Computed values

Q: What does AM05 give for orthorhombic Ba₂GdInTe₅ (No. 36)?
A: The enthalpy of formation is -1.3 eV per atom.

Q: What does LAK give for CuInTe2 (I-42d)?
A: The enthalpy of formation is -0.4 eV per atom.
Measurements on CuInTe2 (I-42d) find a formation enthalpy of -107.1 kJ/mol.

Q: What does revTPSS give for tetragonal AgGaS₂?
A: The average volume per atom is 22 A^3/atom.
When it is measured, the volume is 21.15 Å³/atom (diffraction).

Task: estimate the r2SCANh result for monoclinic Bi₂Cl₈Hg₃S₂ (No. 12) (geometry from r2SCAN plus rVV10 nonlocal correlation).
Answer: calculated band gap 4.0 eV
As measured, Bi2Cl8Hg3S2 (C2/m) has an optical gap of 3.26 eV (at an unstated temperature, by optical measurement).

Q: What does DFT (LDA) give for fcc Ag?
A: The unit cell dimension a is 4.001 angstrom.
In the lab, it shows a = 4.06 Å (fcc).

Task: estimate the revPBE result for cubic Cl₃CsSn.
Answer: unit cell dimension a 5.728 angstrom
Measurements on Cl3CsSn (Pm-3m) find a = 5.589 Å (powder XRD).

Q: What does MS2 give for zincblende AsGa (remark: without LO-TO splitting)?
A: The highest-frequency Γ mode without LO–TO splitting is 268 cm-1.
Experimentally, it has a highest zone-centre phonon of 269.1 cm⁻¹ (polycrystal, 295 K, micro-Raman).

Task: estimate the AM05 result for orthorhombic CsGdHgSe₃ (No. 63).
Answer: unit cell dimension a 4.279 angstrom, length of lattice vector b 16.180 angstrom and c lattice constant 11.042 angstrom
Experimentally, it has a = 4.276, b = 15.877, c = 11.114 Å (153 K, diffraction, on the paper's own axes).

Q: What does r2SCAN0 give for fluorite-type SrCl2 (Fm-3m)?
A: The εs is 7.
In experiments on it, the static permittivity is 9.2 (at 3.75 MHz).

Q: What does r2SCANh give for β-Na₂S₂?
A: The calculated band gap is 2.3 eV.

Q: What does r2SCAN0 give for B2 YMg (Pm-3m)?
A: The isotropic shear modulus is 27.9 GPa, the E (polycrystalline average) is 69.7 GPa, the orientation-averaged Poisson's ratio is 0.248, the second-order elastic constant C11 is 61.8 GPa, the second-order elastic constant C12 is 38.3 GPa and the second-order elastic constant C13 is 38.3 GPa.
In the lab, it shows a shear modulus of 26.8 GPa (Voigt average from measured stiffnesses), a C11 of 53.3 GPa and a C12 of 36.4 GPa.

Q: What does DFT-PBE give for alpha-BaZn2As2 (Pnma)?
A: The average volume per atom is 24 A^3/atom.
As measured, it has a volume of 23.19 Å³/atom (diffraction).

Task: estimate the PBE0 result for rhombohedral B₉BaLiO₁₅ (No. 167).
Answer: unit cell dimension a 11.044 angstrom and c lattice constant 17.096 angstrom
When it is measured, a = 10.964, c = 17.033 Å (293 K, diffraction).

Q: What does BLYP give for tetragonal BaMn₂Sb₂ (No. 139) (remark: in its own antiferromagnetic order)?
A: The total magnetic moment per atom is 0.0 μ_B/atom.

Q: What does SCAN give for Cs2ZnGe3Te8 (P212121)?
A: The calculated direct gap Eg^dir is 0.70 eV.
In the lab, it shows a band gap of 1.07 eV (orthorhombic).

Task: estimate the PBE0 result for orthorhombic Ba₃Dy₂P₄S₁₆ (No. 60) (remark: 4f levels left out).
Answer: calculated direct gap Eg^dir 4.19 eV

Q: What does G0W0@r2SCAN give for orthorhombic RbSb (No. 19) (geometry from r2SCAN plus rVV10 nonlocal correlation)?
A: The calculated band gap is 1.4 eV.
Experiment gives it a band gap of 0.88 eV.

Q: What does r2SCANh give for rock-salt LiBr (Fm-3m) (on the r2SCAN structure)?
A: The calculated band gap is 6.5 eV.
Experimentally, LiBr (Fm-3m) has a band gap of 7.6 eV.

Q: What does revPBE+D3 give for MgTe2O5 (Pbcn)?
A: The enthalpy of formation is -1.5 eV per atom.

Q: What does LAK give for hcp Y (No. 194)?
A: The vL is 4.42 km/s, the speed of sound (shear) is 2.64 km/s and the TD is 265 K.
Measurements on Y (P63/mmc) find a longitudinal speed of sound of 4280 m/s (α), a transverse speed of sound of 2420 m/s (α) and a Debye temperature of 256 K (hexagonal, low-temperature value).

Q: What does r2SCAN0 give for orthorhombic FeO₃Tm (No. 62)?
A: The enthalpy of formation is -3.1 eV per atom.

Q: What does HSE06, corrected for spin-orbit coupling give for orthorhombic BaS₅Sn₂ (No. 56)?
A: The calculated band gap is 2.6 eV.
Experimentally, BaS5Sn2 (orthorhombic) has a band gap of 2.35 eV (single crystal, approximate value).

Task: estimate the r2SCAN+rVV10 result for cubic BN.
Answer: isotropic shear modulus 405 GPa, E (polycrystalline average) 905 GPa, orientation-averaged Poisson's ratio 0.118, second-order elastic constant C11 825 GPa, second-order elastic constant C12 179 GPa and second-order elastic constant C13 179 GPa
Experiment gives BN (F-43m) a shear modulus of 409 GPa (cubic, isotropic average), a Young's modulus of 833 GPa (zincblende), a Poisson's ratio of 0.12 (cubic), a C11 of 820 GPa and a C12 of 190 GPa (cubic (c-BN)).

Q: What does B3LYP give for orthorhombic CdGeLi₂S₄ (No. 31) (based on the r2SCAN crystal structure)?
A: The calculated direct gap Eg^dir is 3.75 eV.
Experimentally, CdGeLi2S4 (Pmn21) has a band gap of 3.15 eV.

Task: estimate the r2SCAN+D3 result for monoclinic Cl₂MoO (No. 12).
Answer: average volume per atom 19 A^3/atom

Task: estimate the rVV10 result for half-Heusler BiLaPd.
Answer: unit cell dimension a 7.015 angstrom
In experiments on BiLaPd (F-43m), a = 6.82 Å.

Q: What does AM05 give for hexagonal LuMnO₃ (No. 185)?
A: The average volume per atom is 12 A^3/atom.
In experiments on it, the volume is 11.96 Å³/atom (293 K, diffraction).

Q: What does LAK give for orthorhombic C₂CeNi (No. 38)?
A: The site-resolved spin magnetic moment of Ce is 0.87 μB.
Measurements on it find an ordered moment of 0.25 μB (orthorhombic C2CeNi type, for Ce, neutron diffraction).

Task: estimate the r2SCAN+D4 result for tetragonal In₃Ru (No. 136).
Answer: unit cell dimension a 7.006 angstrom and c lattice constant 7.267 angstrom
When In3Ru (P42/mnm) is measured, a = 6.995, c = 7.236 Å (powder X-ray diffraction).

Q: What does HSE06+D3 give for YbB6 (Pm-3m)?
A: The TD is 640 K.
Experimentally, it has a Debye temperature of 450 K (diffraction, x-ray).

Task: estimate the BEEF-vdW, Reuss's bound, as under hydrostatic pressure result for m-O₂Zr.
Answer: incompressibility 174 GPa
Experimentally, O2Zr (P21/c) has a bulk modulus of 210 GPa (O2Zr type, 7-coordinated).

Q: What does BEEF-vdW give for defect chalcopyrite CdIn₂Te₄?
A: The unit cell dimension a is 6.452 angstrom and the c lattice constant is 12.792 angstrom.
Measurements on it find a = 6.205, c = 12.41 Å (defect chalcopyrite, 298 K).